C6H18I2N2 (P21/c): calculated and measured properties

Volume
- calculated, r2SCAN+rVV10: 10.46 Å³/atom
- experiment: 10.96 Å³/atom (295 K, diffraction)